Task: estimate the GLLB-SC result for WS2 (P6_3/mmc).
Answer: calculated band gap 1.36 eV
Experiment gives it a band gap of 1.49 eV (scanning tunnelling spectroscopy).

Q: What does MACE-MPA-0 (machine-learned potential) give for a neutral Sc vacancy (site 2 of 2) in Sc4YN5 (C2/m) (50-atom cell, from the pure elements)?
A: The formation energy is 7.52 eV.

Task: estimate the r2SCAN+D3(BJ) result for a neutral N vacancy in Ti3CN2 (P-3m1) (cell size N_atoms = 24).
Answer: density of states within about 0.4 eV of the Fermi level 0.353 states/eV per atom

Task: estimate the WC result for a (110) film of NiAg (about 8 Å thick, with Au for the outermost Ag).
Answer: density of states within about 0.2 eV of the Fermi level 1.412 states/eV per atom, spin polarisation near the Fermi level -70.35 % and largest spin moment on one atom 0.467 μB

Q: What does HSEsol give for the (11-20) NaYbS2 surface (R-3m) (5.9 Å thick film) (remark: 4f levels left out)?
A: The ionization energy is 5.25 eV.

Q: What does rev-vdW-DF2 give for a 2D form of NiTiCl6 (R3) (1-layer slab)?
A: The mean distance to the nearest neighbour is 2.355 Å, the height between the outermost atoms is 2.715 Å and the lattice constant a is 5.991 Å.

Task: estimate the PBE0@PBE result for a 2D form of GeH (P-3m1) (2-layer stack).
Answer: calculated smallest direct gap 2.604 eV

Q: What does PBEsol give for the (110) CaF2-type NiSi2 surface (3.8 Å thick film)?
A: The surface energy is 1.47 J/m².

Q: What does Tersoff (force field) give for the (110) ZnO surface (F-43m) (6.5 Å thick film)?
A: The surface energy is 0.65 J/m².

Task: estimate the PBE+D3(BJ) result for a 2D form of InS (C2/m) (3-layer stack).
Answer: electron affinity 3.99 eV

Task: estimate the r2SCAN result for the (100) surface of SnSi3 (C2/m) (9.9 Å film, hydrogen-capped).
Answer: distance between the film's outermost nuclei other than H 7.656 Å and shortest distance between two atoms other than H 2.350 Å

Q: What does LDA give for the (10-10) FeBC surface (P6_3mc) (9.4 Å thick film)?
A: The magnetic moment is 0.80 μB per atom.

Task: estimate the PBE result for the (11-20) Al5P2As3 surface (R3m) (4.0 Å thick film).
Answer: mean distance to the nearest neighbour 2.355 Å, distance between the film's outermost nuclei 2.568 Å and shortest distance between two atoms 2.304 Å

Task: estimate the PBE result for the (10-10) MnSe surface (P6_3/mmc) (13.1 Å thick film) (remark: not the ground state; doubtful: it includes the strain energy of another functional's geometry).
Answer: surface energy 0.40 J/m²

Q: What does PBE give for the (11-20) Al2PAs surface (R3m) (15.8 Å thick film) (remark: doubtful: it includes the strain energy of another functional's geometry)?
A: The surface energy is 0.81 J/m².

Q: What does PBE give for the (101) L10 NiFe surface (P4/mmm) (4.1 Å thick film)?
A: The calculated band gap is 0.00 eV.